First-principles data

HISS run on SnSe [P21/m], two-dimensional structure, 1 monolayer (remark: doubtful: the cells may differ in a second way, such as a distortion that only some of them made, so their differences needn't come from the stated change) finished: ionization potential = 4.74 eV [expt.: SnSe (orthorhombic (GeS-type, Pnma)): ionisation energy = 4.92 eV ((100) face, XPS secondary cut-off)]
vdW-DF-cx run on Hf3TiS3Se5, N substituting for Se (site 1 of 5) in a sheet, 1 in 15 (remark: doubtful) finished: work function = 6.17 eV
WC run on Mg2Ca6N [Fm-3m] (remark: doubtful: it includes the strain energy of another functional's geometry) finished: formation energy = -0.35 eV/atom
r2SCAN run on Hf4TaSe5Te5 [P3m1] (remark: doubtful: the cell's symmetry or starting geometry may have kept it from a lower structure) finished: density of states within about 0.4 eV of the Fermi level = 0.273 states/eV per atom